Crystal  Symmetry  Case  Functional  Remark  Result  measured
tetragonal CoPdNi  I4mm, no. 107  -  DFT-PBEsol  -  lattice constant a 2.595 Å; lattice constant c 10.61 Å; density 10.42 g/cm³; mean distance to the nearest neighbour 2.474 Å; shortest distance between two atoms 2.414 Å  -
monoclinic ordered Hf$_{0.5}$Zr$_{0.5}$O$_2$  P2$_1$/c, no. 14  -  vdW-DF-cx  doubtful: it includes the strain energy of another functional's geometry  formation energy -3.63 eV/atom  -
monoclinic Sc$_3$B$_5$As$_4$P$_4$  Pm, no. 6  -  DFT-PBEsol  -  mean distance from As to its nearest neighbour 2.053 Å; mean distance from P to its nearest neighbour 1.933 Å  -
(010) monoclinic ordered In$_{0.5}$Ga$_{0.5}$N surface  Cm, no. 8  thickness t = 6.7 Å  r2SCAN+D3(BJ)  -  ionization energy 5.67 eV  -
tetragonal ordered Hf$_{0.4}$Ti$_{0.6}$N  I4/mmm, no. 139  -  r2SCAN+D3(BJ)-ATM  -  density of states within about 0.4 eV of the Fermi level 0.384 states/eV per atom  -
GaBNSb  R3m  (11-20) surface, 5.2 Å film  DFT-PBEsol  -  mean distance to the nearest neighbour 1.777 Å; distance between the film's outermost nuclei 4.230 Å; shortest distance between two atoms 1.387 Å  -
TiAu2  I4/mmm  (110) surface, 7.2 Å film  DFT-PBEsol  -  net magnetic moment 0.00 μB/atom  -
Sb2Se2Te  R3m  -  PBE+D3(BJ)  -  volume 27.9 Å³/atom  volume 28.79 Å³/atom (diffraction)
rhombohedral AlGaNP  R3m, no. 160  -  DFT-r2SCAN  -  computed gap between filled and empty levels 0.000 eV  -
Nb3Co5Ni3  Cm  -  DFT (LDA)  doubtful: it includes the strain energy of another functional's geometry  energy of mixing from Nb3Co8 and Nb3Ni8 in the C2/m structure 14.62 meV/atom  -
(010) monoclinic Ge$_2$Sb$_2$Te$_5$ surface  Cm, no. 8  thickness t = 9.2 Å  DFT-PBE  -  surface energy 0.18 J/m2  -
orthorhombic Sn$_2$SiGeO$_8$  Imm2, no. 44  -  DFT (LDA)  doubtful: it includes the strain energy of another functional's geometry  energy of mixing from SnGeO4 and SnSiO4 in the I41md structure 2.289 meV/atom  -
tetragonal Ru$_2$Al$_3$  I4/mmm, no. 139  -  MACE-MPA-0 (machine-learned potential)  -  volume 13.8 Å³/atom  -
K5CuSb2  R-3m  Pb substituting for Cu, under +1.2% of biaxial strain in the (0001) plane (on the ordered crystal's own axes), 25% Pb  rev-vdW-DF2+U  -  computed widest gap near the Fermi level 0.268 eV; computed gap between filled and empty levels 0.182 eV  -
In2SbBi  R3m  (11-20) surface, 7.2 Å film  DFT-PBE  -  mean distance to the nearest neighbour 2.898 Å; distance between the film's outermost nuclei 5.416 Å; shortest distance between two atoms 2.865 Å  -
orthorhombic ZrSnS$_4$  Imma, no. 74  -  PET-OMAD-S (machine-learned potential)  -  formation energy -0.95 eV/atom  -
monoclinic PtPd$_2$NiSi$_4$  Pm, no. 6  -  DFT-PBE  doubtful: it includes the strain energy of another functional's geometry  formation energy -0.53 eV/atom  -
(010) monoclinic NiAgCu$_4$ surface  Cm, no. 8  thickness t = 7.4 Å  RPBE  -  work function 4.11 eV  -
HfZrGe2S2  P4mm  -  WC  -  density of states within about 0.4 eV of the Fermi level 0.193 states/eV per atom  -
(110) orthorhombic ordered TiGa$_{0.5}$Al$_{0.5}$ surface  Pmmm, no. 47  thickness t = 9.3 Å  DFT (LDA)  -  density of states within about 0.2 eV of the Fermi level 1.157 states/eV per atom  -
trigonal BiBr$_3$  P$\bar{3}$1m, no. 162  isolated sheet, 1-layer  rSCAN  -  hole mass (harmonic mean over directions) 2.507 m_e  -
tetragonal Cu$_2$ZnGeSe$_4$  I$\bar{4}$, no. 82  -  TPSS  doubtful: it includes the strain energy of another functional's geometry  formation energy -0.28 eV/atom  -
Cu3Ni  Pm-3m  (111) surface, 8.2 Å film  AM05  -  computed band gap 0.00 eV  bulk Cu0.75Ni0.25 (alloy, Fm-3m): band gap 0 eV (metallic, no gap)
orthorhombic TiVGe$_2$Si$_2$  F222, no. 22  -  DFT-r2SCAN  doubtful: it includes the strain energy of another functional's geometry  formation energy -0.33 eV/atom  -